Formula & Symmetry & Method & Remark & Computed SOC-corrected band gap [eV] & experimental value \\
\hline
BaMgAu4In2 & R-3m & r2SCAN & - & 0.00 & - \\
tantalum ruthenium germanide (TaRuGe) & P$\bar{6}$m2 & r2SCAN & - & 0.00 & - \\
sodium cerium protactinium selenide (Na$_3$CePa$_2$Se$_6$) & C2/m & r2SCAN+rVV10 & - & 0.00 & - \\
lithium terbium dysprosium telluride (Li$_4$TbDy$_3$Te$_8$) & R$\bar{3}$m & HSE06 & 4f levels left out & 1.23 & - \\
intermetallic Fe$_5$Pt$_6$Al & Cmmm & r2SCAN & - & 0.00 & - \\
intermetallic CaMgAu$_6$ & P4/mmm & r2SCAN & - & 0.00 & - \\
intermetallic YbLuRh$_4$ & F$\bar{4}$3m & r2SCAN & - & 0.00 & - \\
SrGa2Sb2 & R-3m & HSE06 & - & 0.00 & - \\
intermetallic BaAgSn & P6$_3$/mmc & r2SCAN & - & 0.00 & - \\
intermetallic ScCuSn & F$\bar{4}$3m & HSE06 & - & 0.00 & - \\
lead tantalum selenide (PbTaSe$_2$) & P$\bar{6}$m2 & r2SCAN & - & 0.00 & band gap = 0 eV (a metal, no gap) \\
gold indium telluride (AuInTe$_2$) & P3m1 & HSE06 & - & 0.00 & - \\